Simulation summary

Task: estimate the LDA result for YAlO<sub>3</sub>(11-20) surface (space group #167) (t<sub>film</sub> = 7.9 Å).
Answer: ionisation energy 6.7 eV

Task: estimate the LDA result for the (0001) surface of hexagonal diamond Sn (space group P63/mmc) (7.7 Å film, hydrogen-capped).
Answer: N(E) within ~0.2 eV of E<sub>F</sub> 0.029 states/eV per atom

Task: estimate the SevenNet-0 (machine-learned potential) result for ordered In<sub>0.8</sub>Ga<sub>0.2</sub>As (space group #44).
Answer: E<sub>f</sub> -0.2 eV/atom

Task: estimate the HSE result for a neutral N vacancy (V<sub>N</sub>) (3-fold site) in LiGe<sub>2</sub>N<sub>3</sub> (space group #36) (supercell size: 36 atoms).
Answer: calculated widest band gap in the vicinity of the Fermi level 1.357 eV, calculated E<sub>gap</sub> (HOMO-LUMO) 1.074 eV, total spin magnetic moment of the cell 1 μ_B and highest spin moment of any atom 0.116 μ_B
When undoped LiGe2N3 (Cmc21) is measured, the band gap is 4.16 eV.

Task: estimate the r²SCAN result for Cd4Se2STe (space group Pm).
Answer: highest Gamma-point phonon wavenumber of the calculated cell 260.1 cm-1 and mixing enthalpy with respect to Pmm2 Cd<sub>4</sub>Se<sub>3</sub>Te and Pmm2 Cd<sub>4</sub>S<sub>3</sub>Te 2.979 meV/atom

Q: What does GGA-PBEsol give for high-temperature tetragonal NbPO<sub>5</sub>?
A: The length of lattice vector a is 6.451 angstrom and the c-axis length is 4.069 angstrom.

Task: estimate the PBEsol+D3(BJ) result for CsMgBr3 (cesium magnesium bromide) (space group R-3m, #166).
Answer: CBM effective mass 0.37 m_e

Task: estimate the RPBE result for ScInSiGeO7 (space group P1) (remark: doubtful: it includes the strain energy of another functional's geometry).
Answer: mixing enthalpy with respect to C2 ScInGe<sub>2</sub>O<sub>7</sub> and C2 ScInSi<sub>2</sub>O<sub>7</sub> 5.766 meV/atom

Task: estimate the r²SCAN result for B substituting for N (B<sub>N</sub>) in Ti<sub>3</sub>CN<sub>2</sub> (space group #164) (12.5% B doping).
Answer: N(E) within ~0.4 eV of E<sub>F</sub> 0.300 states/eV per atom

Q: What does SevenNet-0 (machine-learned potential) give for CrMoN<sub>2</sub> (space group #156)?
A: The elastic constant C<sub>44</sub> is 34.05 GPa and the isotropic Poisson ratio (VRH) is 0.401.

Task: estimate the r2SCAN+rVV10 result for SnSiO4 (space group P2).
Answer: mean atomic volume 14 Å³ per atom

Task: estimate the GGA-PBE result for a neutral In-on-Sc antisite in Sc2InN3 (space group P-3m1) (24-atom cell).
Answer: calculated widest band gap in the vicinity of the Fermi level 1.347 eV and calculated E<sub>gap</sub> (HOMO-LUMO) 1.347 eV

Q: What does SevenNet-l3i5 (machine-learned potential) give for a neutral Ge vacancy (V<sub>Ge</sub>) (site 1 of 5) in ordered Si<sub>0.5</sub>Ge<sub>2.5</sub>N<sub>4</sub> (space group #6) (28-atom cell, μ<sub>i</sub> = μ<sub>i</sub>(pure element))?
A: The defect formation energy is 9.1 eV.

Q: What does MACE-MPA-0 (machine-learned potential) give for monoclinic wolframite ScNbO<sub>4</sub>?
A: The highest Gamma-point phonon wavenumber of the calculated cell is 778.2 cm-1.

Q: What does SevenNet-l3i5 (machine-learned potential) give for polar orthorhombic ZrO<sub>2</sub>(100) surface (t<sub>film</sub> = 5.2 Å)?
A: The surface energy γ is 0.9 J m⁻².
As measured, ZrO2 (amorphous) has a mean surface energy of 0.7 J/m² (surface enthalpy, derived from experimental data).

Task: estimate the HSE06@PBE result for ordered Mg<sub>0.5</sub>Zn<sub>0.5</sub>O(11-20) surface (space group #156) (t<sub>film</sub> = 9.9 Å).
Answer: EA 3.5 eV

Task: estimate the PBE+D3 result for a neutral H interstitial defect (H<sub>i</sub>) in MgCd<sub>2</sub>STe<sub>2</sub> (space group #119) (supercell size: 30 atoms).
Answer: calculated widest band gap in the vicinity of the Fermi level 1.115 eV and calculated E<sub>gap</sub> (HOMO-LUMO) 0.000 eV

Q: What does GGA-PBE give for a neutral H interstitial defect (H<sub>i</sub>) in CuPt-ordered GaAs<sub>0.5</sub>Sb<sub>0.5</sub> (28-atom cell, μ<sub>i</sub> = μ<sub>i</sub>(pure element))?
A: The defect formation energy is 1.2 eV.

Task: estimate the MS2 result for the (110) surface of ZrSnSe4 (space group Imma) (8.2 Å film).
Answer: ionisation energy 6.1 eV

Task: estimate the HSE06@PBE result for wurtzite BP(10-10) surface (space group #186) (t<sub>film</sub> = 8.3 Å).
Answer: ionisation energy 5.5 eV

Q: What does SevenNet-0+D3(BJ) (machine-learned potential) give for As substituting for S (As<sub>S</sub>) (site 3 of 3) in Hf<sub>2</sub>ZrS<sub>3</sub>Se<sub>3</sub> (space group #156) (on 1 of 12 sublattice sites)?
A: The energy of substitution is 2.3 eV.

Task: estimate the PBE+D3(BJ) result for a sheet of MgCuClBr3 (space group Cm) (1 layer) (remark: doubtful).
Answer: EA 6.5 eV

Task: estimate the PET-OMat-S (machine-learned potential) result for neutral Ag on the Ta site (Ag<sub>Ta</sub>) in AgTaS<sub>3</sub> (space group #63) (30-atom cell, μ<sub>i</sub> = μ<sub>i</sub>(pure element)).
Answer: defect formation energy 4.5 eV

Task: estimate the PET-OMAD-S (machine-learned potential) result for ordered CaAs<sub>2.5</sub>P<sub>0.5</sub> (space group #8).
Answer: VRH shear modulus G 28.28 GPa, polycrystalline Young's modulus (Hill) 70.79 GPa, highest Gamma-point phonon wavenumber of the calculated cell 331.4 cm-1, mixing enthalpy with respect to C2/m CaAs<sub>3</sub> and C2/m CaP<sub>3</sub> 10.09 meV/atom, isotropic Poisson ratio (VRH) 0.251 and polycrystalline longitudinal sound velocity 4.289 km s⁻¹

Task: estimate the GGA-PBE result for HfMoN2 (space group P-6m2).
Answer: E<sub>f</sub> -0.9 eV/atom

Q: What does GGA-PBEsol give for CuPt-ordered InP<sub>0.5</sub>As<sub>0.5</sub>(11-20) surface (t<sub>film</sub> = 10.6 Å)?
A: The surface energy γ is 0.6 J m⁻².

Task: estimate the GGA-PBE result for PbCdSeTe (space group #160).
Answer: mean atomic volume 29 Å³ per atom

Q: What does GGA-PBEsol give for a neutral H vacancy (V<sub>H</sub>) in Cs<sub>2</sub>HF (space group #166) (28-atom cell, μ<sub>i</sub> = μ<sub>i</sub>(pure element))?
A: The defect formation energy is 0.9 eV.

Q: What does r²SCAN give for HfZrNbN<sub>3</sub>(110) surface (space group #107) (t<sub>film</sub> = 4.5 Å)?
A: The N(E) within ~0.2 eV of E<sub>F</sub> is 0.427 states/eV per atom.

Q: What does PBE0@PBE give for beta-Na<sub>3</sub>PS<sub>4</sub>(001) surface (t<sub>film</sub> = 17.3 Å)?
A: The ionisation energy is 6.8 eV.

Task: estimate the MACE-MPA-0 (machine-learned potential) result for ordered PbTe<sub>0.125</sub>S<sub>0.125</sub>Se<sub>0.75</sub> (space group P2/m).
Answer: bulk modulus B<sub>0</sub> 43 GPa

Q: What does PBE+D3(BJ) give for a sheet of 1T-HfSe2 (space group P-3m1) (2 layers)?
A: The average nearest-neighbor distance is 2.669 angstrom, the geometric thickness (center to center of the outermost atoms) is 9.267 angstrom and the average spacing between neighboring layers is 6.101 angstrom.